Within GGA-PBEsol, Ti2NbCN2 (I4/mmm) (on the lattice of Ti2HfCN2) is found to have a mean nearest-neighbour (NN) spacing of 2.129 Å and an average Nb-site bond length (6 nearest neighbors) of 2.194 Å.
Within GGA-PBEsol, cubic GaAl<sub>3</sub>As<sub>4</sub> (P-43m, no. 215) (in the InAl<sub>3</sub>As<sub>4</sub> lattice) is found to have a mean nearest-neighbour (NN) spacing of 2.501 Å and an average Ga-site bond length (4 nearest neighbors) of 2.504 Å.
trigonal Hf<sub>2</sub>CO (P-3m1, no. 164) (in the Hf<sub>2</sub>CN lattice) was studied in GGA-PBEsol, where its mean nearest-neighbour (NN) spacing equals 2.257 Å and its average O-site bond length (6 nearest neighbors) equals 2.338 Å.
Within GGA-PBEsol, CuScO2 (R-3m) (on the lattice of CuInO2) is found to have a mean nearest-neighbour (NN) spacing of 1.937 Å and an average Sc-site bond length (6 nearest neighbors) of 2.168 Å.
Within GGA-PBEsol, PtBi (P63/mmc) (on the lattice of PtSn) is found to have a mean nearest-neighbour (NN) spacing of 2.731 Å and an average Bi-site bond length (6 nearest neighbors) of 2.743 Å.
cubic zirconium(IV) carbide (Fm-3m, no. 225) (in the TaC lattice) was studied in GGA-PBEsol, where its mean nearest-neighbour (NN) spacing equals 2.219 Å and its average Zr-site bond length (6 nearest neighbors) equals 2.219 Å.
Within GGA-PBEsol, cubic dipotassium selenide (Fm-3m, no. 225) (in the K<sub>2</sub>Te lattice) is found to have a mean nearest-neighbour (NN) spacing of 3.507 Å and an average Se-site bond length (8 nearest neighbors) of 3.507 Å.
Ti2Cd (I4/mmm) (on the lattice of Ti2Pd) was studied in GGA-PBEsol, where its mean nearest-neighbour (NN) spacing equals 2.693 Å and its average Cd-site bond length (8 nearest neighbors) equals 2.759 Å.
Within GGA-PBEsol, ScRu (Pm-3m) (on the lattice of TiRu) is found to have a mean nearest-neighbour (NN) spacing of 2.638 Å and an average Sc-site bond length (8 nearest neighbors) of 2.638 Å.
hexagonal lanthanum scandium oxide (P-6m2, no. 187) (in the LaYO<sub>3</sub> lattice) was studied in GGA-PBEsol, where its mean nearest-neighbour (NN) spacing equals 2.294 Å and its average Sc-site bond length (6 nearest neighbors) equals 2.249 Å.
Within GGA-PBEsol, trigonal HfSiC<sub>2</sub> (P3m1, no. 156) (in the TiSiC<sub>2</sub> lattice) is found to have a mean nearest-neighbour (NN) spacing of 1.876 Å and an average Hf-site bond length (4 nearest neighbors) of 2.036 Å.
BN (F-43m) (+1% biaxial strain in the (111) plane, other dimensions held) was studied in GGA-PBEsol, where its mean nearest-neighbour (NN) spacing equals 1.563 Å, its minimum distance from B to its nearest neighbors equals 1.563 Å and its d<sub>max</sub> from B to its first coordination shell equals 1.576 Å.
Within GGA-PBEsol, epsilon-hafnium(II) hydride (+1.6% biaxial strain in (001), no Poisson relaxation) is found to have a mean nearest-neighbour (NN) spacing of 2.054 Å, a minimum distance from H to its nearest neighbors of 2.054 Å and a d<sub>max</sub> from H to its first coordination shell of 2.116 Å.
Within GGA-PBEsol, CaNi2As2 (I4/mmm) (on the lattice of BaNi2As2) is found to have a mean nearest-neighbour (NN) spacing of 2.566 Å and an average Ca-site bond length (16 nearest neighbors) of 3.447 Å.
Within GGA-PBEsol, rhombohedral CdPdF<sub>6</sub> (R-3, no. 148) (remark: doubtful) is found to have a mean nearest-neighbour (NN) spacing of 1.963 Å, a unit cell dimension c of 14.41 Å and an average Pd-site bond length (6 nearest neighbors) of 1.925 Å. Experimentally, CdPdF6 (R-3) has c = 14.39 Å.
Within r²SCAN, B2AsBi (P-4m2) (on the lattice of B2AsSb) is found to have a mean nearest-neighbour (NN) spacing of 2.135 Å and an average Bi-site bond length (4 nearest neighbors) of 2.273 Å.
trigonal TaWC (P3m1, no. 156) (in the TaNbC lattice) was studied in GGA-PBEsol, where its mean nearest-neighbour (NN) spacing equals 2.160 Å and its average W-site bond length (3 nearest neighbors) equals 2.143 Å.
Within GGA-PBEsol, Ti<sub>2</sub>CGe MAX phase (uniaxial [0001] strain of +1.5%, laterally clamped) is found to have a mean nearest-neighbour (NN) spacing of 2.270 Å, a minimum distance from Ti to its nearest neighbors of 2.110 Å and a d<sub>max</sub> from Ti to its first coordination shell of 2.110 Å.
trigonal MgZnO<sub>2</sub> (P3m1, no. 156) (+1.5% biaxial strain in (0001), no Poisson relaxation) was studied in GGA-PBEsol, where its mean nearest-neighbour (NN) spacing equals 1.992 Å, its minimum distance from Mg to its nearest neighbors equals 1.987 Å and its d<sub>max</sub> from Mg to its first coordination shell equals 2.009 Å.
Within GGA-PBEsol, tetragonal In<sub>4</sub>P<sub>3</sub>As (I-42m, no. 121) (in the In<sub>4</sub>P<sub>3</sub>Sb lattice) is found to have a mean nearest-neighbour (NN) spacing of 2.601 Å and an average As-site bond length (4 nearest neighbors) of 2.665 Å.
Within GGA-PBEsol, tetragonal Ta<sub>2</sub>RuAl (I4/mmm, no. 139) (in the Ta<sub>2</sub>RuCu lattice) is found to have a mean nearest-neighbour (NN) spacing of 2.745 Å and an average Al-site bond length (12 nearest neighbors) of 2.767 Å.
Within GGA-PBEsol, zinc-blende cadmium(II) telluride (F-43m, no. 216) (+2.25% biaxial strain in (111), no Poisson relaxation) is found to have a mean nearest-neighbour (NN) spacing of 2.832 Å, a minimum distance from Te to its nearest neighbors of 2.832 Å and a d<sub>max</sub> from Te to its first coordination shell of 2.848 Å.
Within GGA-PBEsol, calcite (calcium carbonate) (+1.6% biaxial strain in (0001), no Poisson relaxation) is found to have a mean nearest-neighbour (NN) spacing of 1.515 Å, a minimum distance from O to its nearest neighbors of 1.298 Å and a d<sub>max</sub> from O to its first coordination shell of 1.298 Å.
Within GGA-PBEsol, tetragonal SbBN<sub>2</sub> (P-4m2, no. 115) (in the AlBN<sub>2</sub> lattice) is found to have a mean nearest-neighbour (NN) spacing of 1.643 Å and an average Sb-site bond length (4 nearest neighbors) of 2.045 Å.
trigonal LaSi<sub>2</sub>Ge<sub>2</sub> (P-3m1, no. 164) (in the LaAl<sub>2</sub>Ge<sub>2</sub> lattice) was studied in GGA-PBEsol, where its mean nearest-neighbour (NN) spacing equals 2.639 Å and its average Si-site bond length (4 nearest neighbors) equals 2.512 Å.
Within GGA-PBEsol, tetragonal HfZn<sub>3</sub> (I4/mmm, no. 139) (in the HfAl<sub>3</sub> lattice) is found to have a mean nearest-neighbour (NN) spacing of 2.766 Å and an average Zn-site bond length (12 nearest neighbors) of 2.889 Å.
Within GGA-PBEsol, PtRhCu2 (I-4m2) (on the lattice of PtAgCu2) is found to have a mean nearest-neighbour (NN) spacing of 2.657 Å and an average Rh-site bond length (12 nearest neighbors) of 2.685 Å.
cubic YAu (Pm-3m, no. 221) (in the ScAu lattice) was studied in GGA-PBEsol, where its mean nearest-neighbour (NN) spacing equals 2.907 Å and its average Y-site bond length (8 nearest neighbors) equals 2.907 Å.
α-hexaboron monoxide (-3% biaxial strain in (0001), no Poisson relaxation) was studied in GGA-PBEsol, where its mean nearest-neighbour (NN) spacing equals 1.542 Å, its minimum distance from O to its nearest neighbors equals 1.447 Å and its d<sub>max</sub> from O to its first coordination shell equals 1.447 Å.
Hf2CB (R-3m) (on the lattice of Hf2CN) was studied in GGA-PBEsol, where its mean nearest-neighbour (NN) spacing equals 2.263 Å and its average B-site bond length (6 nearest neighbors) equals 2.313 Å.
hawleyite (cadmium monosulfide) (-2.25% biaxial strain in (111), no Poisson relaxation) was studied in GGA-PBEsol, where its mean nearest-neighbour (NN) spacing equals 2.489 Å, its minimum distance from Cd to its nearest neighbors equals 2.489 Å and its d<sub>max</sub> from Cd to its first coordination shell equals 2.489 Å.
YSi2 (P6/mmm) (on the lattice of YGa2) was studied in r²SCAN, where its mean nearest-neighbour (NN) spacing equals 2.665 Å and its average Si-site bond length (3 nearest neighbors) equals 2.409 Å.